First-principles data

W2SSe3 [Cm] was studied in DFT (LDA) (remark: doubtful: it includes the strain energy of another functional's geometry), where its configurational energy (Imm2 ordering taken as zero) equals -0.643 meV per atom.

magnesium orthostannate (Mg2SnO4) [No. 36] was studied in DFT (PBEsol), where its cell volume per atom equals 10.7 Å3/atom.

silver hexachlororhenate (Ag2ReCl6) [No. 225] was studied in DFT (PBEsol) (remark: without LO-TO splitting), where its maximum zone-center phonon frequency (no LO-TO splitting) equals 380 cm⁻¹.

Al2CoFeIr2Mn2 [No. 115] was studied in DFT (r2SCAN) (remark: doubtful), where its cell volume per atom equals 13.2 Å3/atom.

MoPt3 [Pm-3m] (-1.5% biaxial strain in the (001) plane) was studied in DFT (PBEsol), where its total magnetic moment per atom equals 0.37 Bohr magnetons per atom.

lead borophosphate (PbBPO5) [No. 154] was studied in MACE-MPA-0 (machine-learned potential), where its K0 equals 87 GPa.

AuCoCuNi2 [No. 99] (biaxial ε∥ = -0.8%, (001) plane) was studied in DFT (PBEsol), where its cell length a equals 2.628 Å, its c-axis length equals 17.29 Å, its crystal density equals 12.15 g/cm3, its mean NN distance equals 2.479 Å, its shortest Au–X distance (X in the first shell) equals 2.628 Å and its d_max from Au to its first coordination shell equals 2.717 Å.

Al2CoFeMn2Ni2 [No. 115] was studied in AM05, where its total magnetic moment per atom equals 1.11 Bohr magnetons per atom.

Within DFT (r2SCAN), Cr3Pt5 [No. 123] (lattice parameters set to V3Pt5 values) is found to have a total magnetic moment per atom of 1.13 Bohr magnetons per atom.

Sn2Ge2SSe3 [I4/mmm] (at 3 GPa) was studied in DFT (PBEsol), where its calculated band-gap energy equals 0.00 eV.

Within DFT (r2SCAN), Ta3V2CN4 [P3m1] is found to have a K0 of 334 GPa.

Bi2P2Ti3Zr [No. 156] was studied in HSE12s, where its calculated band-gap energy equals 0.00 eV.

Nb3Si2Sn2Ti [No. 164] (P-3m1 ordered phase, 5% dissimilar pairs) was studied in hybrid DFT (HSE06) (remark: doubtful: it includes the strain energy of another functional's geometry), where its configurational energy (P3m1 ordering taken as zero) equals -2.929 meV per atom.

F6NiRu [No. 148] (lattice parameters set to FeNiF6 values) was studied in hybrid DFT (HSE06), where its maximum site-projected spin moment equals 1.796 μB.

MnN3Sr3 [No. 176] (biaxial ε∥ = +1%, (0001) plane) was studied in PET-OMat-S (machine-learned potential), where its strain energy equals 0.613 meV per atom and its average in-plane stress (σxx + σyy)/2 (tensile > 0) equals 0.471 GPa.

Within DFT (LDA), AuLiPd6 [No. 123] is found to have a DOS within ~0.2 eV of EF of 1.033 states/eV per atom.

Within evGW0@r²SCAN, MgPb3Se2Te2 [No. 35] is found to have a calculated band-gap energy of 1.14 eV.

silicon monotelluride (SiTe) [No. 36] (uniaxial [001] strain of +1.5%, laterally clamped) was studied in r²SCAN+rVV10, where its calculated band-gap energy equals 0.56 eV. In the lab, unstrained SiTe (amorphous) shows an optical gap of 1.24 eV (mobility edge to mobility edge transition, pump-probe reflectivity).

Within BEEF-vdW, Ru4IrCo [P3m1] (-2.4% uniaxial strain along [11-20], other dimensions held) is found to have a DOS within ~0.2 eV of EF of 0.962 states/eV per atom, a spin polarisation in the vicinity of the Fermi level of -2.01 %, a maximum site-projected spin moment of 1.442 μB, a strain energy of 14.25 meV per atom and an axial stress under uniaxial loading (tensile positive) of -14.14 GPa.

NbNi2Si [No. 225] was studied in DFT (r2SCAN), where its refractive index at 193 nm equals 1.805.

Sc3Sn [No. 221] was studied in LDA+U, where its calculated band-gap energy equals 0.00 eV.

Within mBEEF, As2Co2Ti [No. 164] (uniaxial [1-100] strain of +1.5%, laterally clamped) is found to have a DOS within ~0.2 eV of EF of 0.696 states/eV per atom.

Within PET-OMAD-S (machine-learned potential), Mg2Sn4Se5Te [P3m1] is found to have an elastic stiffness coefficient c44 of 38.62 GPa, a Poisson's ratio (Hill) of 0.282, a vL (polycrystal) of 3.875 km/s, a S-wave velocity of the polycrystalline material of 2.136 km/s and a θD^el of 241.5 K.

Within DFT (PBEsol), α-PbO2-type magnesium hydride (+0.8% [010] uniaxial strain) is found to have a mh* (harmonic average over directions) of 1.115 m_0, a strain energy of 0.108 meV per atom and an axial stress under uniaxial loading (tensile positive) of 0.559 GPa.

Within BEEF-vdW, Cu3Au-type HfIr3 (at a pressure of 2 GPa) is found to have a K0 of 278 GPa. In experiments on HfIr3 (Pm-3m) at ambient pressure, the bulk modulus is 297.9 GPa (sound velocity).

Ti2NbMn3 [P4/mmm] was studied in DFT (r2SCAN) (remark: doubtful: two programs disagree under PBEsol), where its refractive index at 589 nm equals 5.080 and its extinction coefficient k at 589 nm equals 3.207.

Co4Ga3V [No. 123] was studied in DFT (PBEsol), where its DOS within ~0.2 eV of EF equals 0.784 states/eV per atom, its spin polarisation in the vicinity of the Fermi level equals 52.69 % and its maximum site-projected spin moment equals 0.637 μB.

C5H6IN3O2 [No. 19] (at a pressure of 2 GPa) was studied in MN12-SX, where its calculated band-gap energy equals 2.48 eV. Measurements on C5H6IN3O2 (P212121) at ambient pressure find an optical gap of 2.53 eV (UV-Vis transmission cutoff).

Within hybrid DFT (HSE06), Cs2PdS2 [No. 36] (biaxial ε∥ = -1.2%, (100) plane) is found to have a calculated band-gap energy of 2.23 eV.

MnPt7 [No. 139] (+0.75% [001] uniaxial strain) was studied in DFT (PBEsol) (remark: doubtful: the k-mesh, or the interpolation on it, may be too coarse), where its strain energy equals 0.468 meV per atom and its axial stress under uniaxial loading (tensile positive) equals 1.449 GPa.

Within hybrid DFT (HSE06), AlCr2LuO6 [No. 146] (lattice parameters set to ScCr2AlO6 values) is found to have a Voigt–Reuss–Hill shear modulus of 113.0 GPa, a Hill-averaged Young's modulus of 295.4 GPa, an elastic stiffness coefficient c11 of 418.9 GPa, an elastic stiffness coefficient c12 of 214.4 GPa, an elastic stiffness coefficient c13 of 175.2 GPa and an elastic stiffness coefficient c33 of 348.2 GPa.

CH8N4O4S [P-1] (at 1.5 GPa) was studied in DD-r²SCANH, where its calculated smallest valence-to-conduction band gap at the same k-point equals 9.427 eV.